Calculated properties

SnZrO4 in Cmmm, external pressure of 8 GPa
functional: GW (G₀W₀@PBE)
calculated band gap: 4.10 eV

GaTaO4 in C2/m, on the lattice of InTaO4
functional: HSE06
calculated band gap: 5.00 eV
experiment: unstrained GaTaO4 (P2/c): band gap 4.61 eV (powder, diffuse reflectance)

ScO2 in C2/m, +3% strain along the [100] axis, no transverse cell relaxation
functional: HSE06
calculated band gap: 5.17 eV

Tl2Se in P-3m1, in the In2Se lattice
functional: HSE06
calculated band gap: 0.00 eV

Ga2Al2GeO8 in C2/m
functional: DD-r2SCANH
calculated band gap: 6.85 eV

Hg3NCl3 in Pm
functional: HSE06
calculated band gap: 1.67 eV

Rh5Mo in P-62m
functional: HSE06
calculated band gap: 0.00 eV

CdLi2SiSe2STe in Cm, biaxially strained by +0.8% in the (001) plane
functional: TASK
calculated band gap: 2.79 eV

K4FrBr5 in Immm, +2.4% axial strain in the [010] direction
functional: HSEsol
calculated band gap: 5.14 eV

Zn3CaBa2O3S3 in R3, biaxially strained by -3% in the (0001) plane
functional: DD-r2SCANH
calculated band gap: 4.74 eV

CaZnOS in P63mc, +1.5% uniaxial strain along [11-20]
functional: HSE06
calculated band gap: 4.00 eV
experiment: unstrained CaZnOS (P63mc): band gap 4.27 eV (powder, diffuse reflectance)

TaTiHf2N in P4/mmm
functional: HSE06
calculated band gap: 0.00 eV

Al9Nb2W in Fmmm
functional: WC
calculated band gap: 0.00 eV

CuPt-ordered AlGaAs2 in R3m, biaxially strained by -0.75% in the (0001) plane
functional: GW (G₀W₀@HSE06)
calculated band gap: 2.09 eV

NbPd2Cu in P4/mmm
functional: HISS
remark: doubtful: it relaxed to a cell whose proportions differ from the given one's by over 8%
calculated band gap: 0.00 eV

La2AsTe in R-3m, +1% biaxial strain in the (11-20) plane
functional: HSE06
calculated band gap: 0.00 eV

SiO2 in Ibam, -3.6% biaxial strain in the (010) plane
functional: HSE06
calculated band gap: 7.74 eV
experiment: unstrained SiO2 (phase not stated): band gap 9.0 eV (300 K)

PtSnZrS6 in P3m1
functional: HSE06+D3(BJ)
calculated band gap: 1.02 eV

Nb4V2C3 in P-3m1
functional: HSE06
calculated band gap: 0.00 eV

NbMg2N3 in C2/c
functional: HISS+SOC
calculated band gap: 2.84 eV

Sn2AlAg3Sr6 in C2, +2% axial strain in the [001] direction
functional: HSE06
calculated band gap: 0.00 eV

CdPb6Se7 in I4/mmm, biaxially strained by +0.5% in the (110) plane
functional: ωB97X
remark: doubtful: the k-mesh, or the interpolation on it, may be too coarse
calculated band gap: 7.71 eV

SnGaKS4 in I-4, biaxially strained by -1.5% in the (001) plane
functional: CAM-B3LYP
calculated band gap: 6.32 eV
experiment: unstrained SnGaKS4 (cubic, Pa-3): band gap 2.1 eV

TiSHI in R3m
functional: HSE06+D3
calculated band gap: 1.50 eV

ZnBa2P2 in Ibam
functional: PBEsol
calculated band gap: 0.53 eV

Ag2ScMg in Fm-3m, in the MgScCu2 lattice
functional: HSE06
calculated band gap: 0.00 eV

chalcopyrite GaAgTe2, -2.25% axial strain in the [110] direction
functional: optB88-vdW
remark: doubtful: the gap is so narrow that the bands may be crossed or inverted
calculated band gap: 0.09 eV
experiment: unstrained GaAgTe2 (chalcopyrite, I-42d): band gap 1.32 eV (300 K)

InNaCs2Cl4 in P2/m
functional: HSE06
calculated band gap: 3.71 eV

GaNi2Pd in P4/mmm, biaxially strained by -1.6% in the (110) plane
functional: HSE06
remark: doubtful: it relaxed to a cell whose proportions differ from the given one's by over 8%
calculated band gap: 0.00 eV

AlTa4Ge in I422
functional: rSCAN
calculated band gap: 0.00 eV

4H-SiC in P63mc, -1.2% biaxial strain in the (0001) plane
functional: LDA
calculated band gap: 2.08 eV
experiment: unstrained SiC (4H, P63mc): band gap 3.1 eV (298 K)

LaYRu2Co2B4 in C222, +1.5% uniaxial strain along [100]
functional: PBEsol
calculated band gap: 0.00 eV